DFT (r2SCAN) run on Rb2AgCl7 (space group C2/m) finished: volume per atom = 30.4 Å³/atom
PET-OMAD-S+D3(BJ) (machine-learned potential) run on MgCd3SeTe3 (space group Pm) finished: volume per atom = 31.2 Å³/atom
DFT (PBEsol) run on beta-As2Ni finished: volume per atom = 16.1 Å³/atom [observed: volume 16.29 Å³/atom (diffraction)]
DFT (r2SCAN) run on GeLaSeY (space group #160) finished: volume per atom = 27.6 Å³/atom
DFT (PBEsol) run on Gd2Te3 (space group #62) finished: volume per atom = 29.6 Å³/atom
DFT (PBEsol) run on langasite-type Ga5La3O14Sn finished: volume per atom = 13.2 Å³/atom [observed: volume 13.19 Å³/atom (diffraction)]
DFT (PBEsol) run on AsMgSbSi (space group #24) finished: volume per atom = 26.4 Å³/atom
hybrid DFT (HSE06) run on ZrTiO4 (space group Cm) finished: volume per atom = 13.3 Å³/atom